1. SiGeO4 (space group P63): r2SCAN+rVV10 hole effective mass mh* harmonically averaged over directions 2.165 mₑ
2. HfSnO4 (space group P21/c), (001) surface, 8.1 Å film: PBE0@PBE electron affinity χ 3.62 eV
3. ScAuGe (space group F-43m): PET-OMat-S (machine-learned potential) K0 102 GPa
4. Tl3ClBr2 (space group P-6m2), neutral H interstitial, under -2.4% of biaxial strain in the (0001) plane (on the ordered crystal's own axes), 24-atom cell: DFT-PBE maximum atomic displacement in the host lattice 0.302 Å
5. Li3Pb (space group Fm-3m), neutral Pb vacancy, 32-atom cell, Pb-rich: DFT-PBE energy of formation 1.44 eV
6. rock-salt CsF (space group Fm-3m), (110) surface, 6.3 Å film: HSE06@PBE theoretical bandgap 5.90 eV [measured: bulk CsF (Fm-3m): band gap = 10.0 eV]
7. orthorhombic NiGe(001) surface, 11.5 Å thick: DFT (LDA) work function φ 4.49 eV
8. chalcopyrite MgSiAs2(110) surface, 8.4 Å thick: DFT-r2SCAN IP 5.41 eV
9. NbWS4 (space group P-6m2), neutral Nb monovacancy (V_Nb), 24-atom simulation cell, with respect to the elemental phases: PBE+D3(BJ) energy of formation 5.72 eV
10. InGaS3(010) surface (space group Cm), 3.8 Å thick: HSE06@PBE electron affinity χ 4.27 eV
11. ZrSi, (010) film, about 8 Å thick: PBE+SOC average DOS within approximately ±0.2 eV of the Fermi level 0.476 states/eV per atom
12. pyrochlore Pb2Ta2O7, substitutional F on the O site (F_O) (4-fold site), substituted fraction x = 1/28: DFT-PBE ΔE_sub -0.77 eV
13. ZrS2, neutral antisite S on the Zr sublattice (S_Zr) in a sheet, in-plane strain εxx = εyy = -0.75%, 36 atoms per cell: DFT-PBEsol thickness between the outermost atoms 2.981 Å, mean radial displacement of the defect's first coordination shell (positive outward) -0.088 Å, maximum atomic displacement in the host lattice 0.190 Å
14. rock-salt PbTe (space group Fm-3m), (110) surface, 11.4 Å film: DFT-PBEsol surface energy per unit area 0.43 J/m^2
15. PbCaZrTiO6 (space group I-4): DFT (LDA) (remark: doubtful: the cell and its end members may not have kept one structure) mixing enthalpy with respect to I-42m PbCaTi2O6 and I-42m PbCaZr2O6 5.233 meV/atom
16. CsCl-type GdCd (space group Pm-3m), (110) surface, 5.3 Å film: DFT-r2SCAN work function φ 3.43 eV
17. PdNi2(10-10) surface (space group P-3m1), 11.4 Å thick: DFT-PBE average DOS within approximately ±0.2 eV of the Fermi level 1.655 states/eV per atom, spin polarization near the Fermi level -76.81 %, highest spin moment of any atom 0.836 Bohr magnetons
18. Ga5As4Sb (space group R3m), (11-20) surface, 8.3 Å film: DFT-PBEsol electron affinity χ 3.82 eV
19. Au2Pb (space group Fd-3m), neutral Pb monovacancy (V_Pb), Pb-rich environment, 24 atoms per supercell: PET-OMat-S (machine-learned potential) energy of formation 0.59 eV
20. α-PbO2-type SnO2(100) surface (space group Pbcn), 4.8 Å thick: PW91 (remark: doubtful: it includes the strain energy of another functional's geometry) surface energy per unit area 1.57 J/m^2
21. HfMoAs2 (space group Imm2): WC average DOS within approximately ±0.4 eV of the Fermi level 0.278 states/eV per atom
22. orthorhombic Cu2GeSe3(010) surface (space group Imm2), 17.8 Å thick: DFT-r2SCAN work function φ 4.92 eV
23. TiVGe2Si2 (space group F222), (110) surface, 8.4 Å film: DFT-PBEsol (remark: doubtful: it includes the strain energy of another functional's geometry) surface energy per unit area 2.20 J/m^2
24. Si3C (space group P-4m2), substitutional As on the Si site (As_Si) (next to 2 C), (001)-oriented, in-plane biaxial strain of +1.2%, 1 of 24 sites doped: DFT-r2SCAN average DOS within approximately ±0.4 eV of the Fermi level 0.111 states/eV per atom
25. LiBr, (001) film, about 14 Å thick: DFT-r2SCAN theoretical lowest direct bandgap 5.867 eV
26. PbGe (space group F-43m), neutral Ge monovacancy (V_Ge), Ge-rich environment, 32 atoms per supercell: DFT-PBEsol (remark: doubtful) energy of formation 0.61 eV
27. SnGeSb2Te5(010) surface (space group Cm), 12.4 Å thick: DFT-HSE06 electron affinity χ 4.01 eV
28. alpha-NaFeO2(11-20) surface, 7.6 Å thick: DFT-r2SCAN (remark: not the ground state) IP 3.37 eV
29. baddeleyite (ZrO2): vdW-DF-cx volume per atom 11.7 Å³ per atom [measured: volume = 11.88 Å³/atom (diffraction)]
30. CoNiSi4 (space group P4/mmm), Pt substituting for Ni, 1 in 4: AM05 average DOS within approximately ±0.4 eV of the Fermi level 0.210 states/eV per atom
31. TaNb3C4 (space group Pm-3m), neutral antisite Nb on the Ta sublattice (Nb_Ta), 32-atom simulation cell, with respect to the elemental phases: DFT-PBE (remark: doubtful: it includes the strain energy of another functional's geometry) energy of formation 0.12 eV
32. CuAl2-type AgIn2(101) surface, 8.9 Å thick: DFT-PBE mean nearest-neighbour (NN) spacing 2.915 Å, slab thickness d between the centres of the outermost atoms 7.577 Å, smallest interatomic separation 2.854 Å